{"compound": "monoclinic SiSSe", "space_group": "C2/m, #12", "system": "substitutional As on the S site, doped with 10% arsenic", "method": "TASK", "calculated gap between the highest occupied and lowest unoccupied levels [eV]": 1.580}
{"compound": "AgTaO3", "space_group": "P4/mbm", "system": "(100) surface, 5.5 Å film", "method": "mTASK", "E_vac − E_CBM [eV]": 1.55}
{"compound": "YRu2Ga2C", "space_group": "P4/mmm", "system": "Ag substituting for Ru, 1 in 8", "method": "HSE12s", "N(E) within ~0.4 eV of E_F [states/eV per atom]": 0.335}
{"compound": "(110) cubic double perovskite NbYBa2O6 surface", "system": "11.9 Å slab", "method": "AM05", "calculated E_g [eV]": 2.86, "observed": "bulk NbYBa2O6 (Fm-3m): band gap 3.8 eV (powder, diffuse reflectance)"}
{"compound": "monoclinic Ti2HfS3Se3", "space_group": "Cm, #8", "method": "HSE06+D3", "D_calc [g/cm3]": 5.118, "mean NN distance [angstrom]": 2.467, "lattice parameter a [angstrom]": 18.35, "unit-cell parameter b [angstrom]": 3.540, "cell length c [angstrom]": 6.065, "cell angle beta (conventional cell) [degrees]": 90.11}
{"compound": "monoclinic Zn2SrK2S4", "space_group": "C2/m, #12", "method": "HSEsol", "calculated maximum gap around the Fermi energy [eV]": 3.095, "calculated gap between the highest occupied and lowest unoccupied levels [eV]": 3.095}
{"compound": "orthorhombic BiIrSc2O8", "space_group": "Cmmm, #65", "system": "neutral Bi-on-Sc antisite, 24-atom cell, chemical potentials of the pure elements", "method": "BEEF-vdW", "remark": "not the ground state; doubtful: it includes the strain energy of another functional's geometry", "E_form [eV]": 7.03}
{"compound": "rhombohedral Cu2TeBr6", "space_group": "R-3, #148", "method": "r2SCAN+D3(BJ)", "calculated maximum gap around the Fermi energy [eV]": 1.430, "calculated gap between the highest occupied and lowest unoccupied levels [eV]": 1.430}
{"compound": "Sc2SnO2", "space_group": "I4/mmm", "system": "(100) surface, 5.3 Å film", "method": "DFT-HSE06", "calculated E_g [eV]": 0.00}
{"compound": "tetragonal MoHf2Si2", "space_group": "P4/mbm, #127", "method": "r2SCAN+SOC", "volume per atom [A^3/atom]": 16.6}
{"compound": "CuPbF6", "space_group": "P-1", "system": "neutral Pb-on-Cu antisite, 32-atom cell", "method": "DFT-HSE06", "calculated gap between the highest occupied and lowest unoccupied levels [eV]": 2.305, "net spin magnetisation per cell [μ_B]": 3, "largest local magnetic moment (spin contribution) [μ_B]": 0.869}
{"compound": "(100) tetragonal CuPd2Ta surface", "space_group": "I4/mmm, #139", "system": "3.8 Å slab", "method": "DFT-r2SCAN", "N(E) within ~0.2 eV of E_F [states/eV per atom]": 1.231}
{"compound": "tetragonal VY2AsO8", "space_group": "I-4m2, #119", "method": "DFT-HSE06", "lattice parameter a [angstrom]": 7.097, "cell length c [angstrom]": 6.284, "D_calc [g/cm3]": 4.530, "mean NN distance [angstrom]": 1.796}
{"compound": "Zn8AgSe9", "space_group": "P1", "system": "close pair", "method": "r2SCAN+D3(BJ)-ATM", "calculated maximum gap around the Fermi energy [eV]": 1.596, "calculated gap between the highest occupied and lowest unoccupied levels [eV]": 0.000}
{"compound": "cubic CuF3", "space_group": "Im-3, #204", "method": "TM", "N(E) within ~0.4 eV of E_F [states/eV per atom]": 0.384}
{"compound": "tetragonal YGe2TaO8", "space_group": "I-4m2, #119", "system": "neutral vacancy on the Ge sublattice (site 2 of 2), 36-atom cell, chemical potentials of the pure elements", "method": "DFT-PBEsol", "remark": "doubtful: two programs disagree under PBEsol", "E_form [eV]": 7.09}
{"compound": "hexagonal Ti5Mg", "space_group": "P-6m2, #187", "method": "EAM (force field)", "volume per atom [A^3/atom]": 18.6}
{"compound": "tetragonal Co3TaSc2", "space_group": "P4/mmm, #123", "method": "MACE-MPA-0 (machine-learned potential)", "volume per atom [A^3/atom]": 15.0}
{"compound": "cubic Cu3PS4", "space_group": "P-43m, #215", "system": "neutral P-on-Cu antisite, 32-atom host supercell", "method": "BEEF-vdW", "N(E) within ~0.4 eV of E_F [states/eV per atom]": 0.118}
{"compound": "Cd2SiGeP4", "space_group": "I-4", "method": "MS1", "ΔE_f [eV per atom]": -0.16}
{"compound": "hexagonal Ga2RuY6", "space_group": "P-62m, #189", "method": "SevenNet-l3i5 (machine-learned potential)", "volume per atom [A^3/atom]": 26.0}
{"compound": "tetragonal ordered Mg1.5Cd0.5TaPd9", "space_group": "I4mm, #107", "method": "MACE-MPA-0 (machine-learned potential)", "bulk modulus [GPa]": 141}
{"compound": "In3Al2P5", "space_group": "Cm", "system": "neutral Al-on-In antisite (site 2 of 3), 30-atom cell", "method": "r2SCAN+D3(BJ)", "calculated maximum gap around the Fermi energy [eV]": 1.884, "calculated gap between the highest occupied and lowest unoccupied levels [eV]": 1.884, "observed": "In3Al2P5 (alloy, P63mc): band gap 2.23 eV (nanostructure, 300 K, photoluminescence)"}
{"compound": "hexagonal RhCr2N", "space_group": "P-6m2, #187", "system": "neutral Cr-on-Rh antisite, 36-atom host supercell", "method": "DFT-HSE06", "N(E) within ~0.4 eV of E_F [states/eV per atom]": 0.590}
{"compound": "(100) tetragonal Al2InAs2Sb surface", "space_group": "I-4m2, #119", "system": "10.6 Å slab", "method": "optB86b-vdW", "remark": "doubtful: it includes the strain energy of another functional's geometry", "surface energy per unit area [J m-2]": 0.73}
{"compound": "tetragonal MoCoSr2O6", "space_group": "I4/m, #87", "method": "r2SCAN+rVV10", "N(E) within ~0.4 eV of E_F [states/eV per atom]": 0.188, "electron spin polarization in an energy window around E_F [%]": -97.19, "largest local magnetic moment (spin contribution) [μ_B]": 2.690}
{"compound": "MoW3Rh8", "space_group": "Cm", "method": "DFT-HSE06", "remark": "doubtful: it includes the strain energy of another functional's geometry", "ΔE_f [eV per atom]": -0.31}
{"compound": "rock-salt TaC", "space_group": "Fm-3m", "system": "Ti substituting for Ta, 1 in 27", "method": "PET-MAD-S 1.6 (machine-learned potential)", "substitution energy [eV]": -0.98}
{"compound": "cubic TiS2", "space_group": "Fd-3m, #227", "method": "DFT (LDA)", "ΔE_f [eV per atom]": -1.45, "observed": "TiS2 (P-3m1): formation enthalpy -407 kJ/mol, or -1.406 eV/atom (powder, thermochemical tables of Kubaschewski et al.)"}
{"compound": "trigonal AgNi2Te3", "space_group": "P-3m1, #164", "system": "substitutional I on the Te site, 1/18 substitution", "method": "DFT (LDA)", "N(E) within ~0.4 eV of E_F [states/eV per atom]": 0.357}
{"compound": "(10-10) rhombohedral AlZn2Au4Mg surface", "space_group": "R-3m, #166", "system": "5.2 Å slab", "method": "DFT-r2SCAN", "mean NN distance [angstrom]": 2.560, "vertical distance between the film's topmost and bottommost nuclei [angstrom]": 3.557, "shortest interatomic distance [angstrom]": 2.517}
{"compound": "monoclinic TiZr2Co2Ge4", "space_group": "Cm, #8", "method": "DFT-PBEsol", "ΔE_f [eV per atom]": -0.67}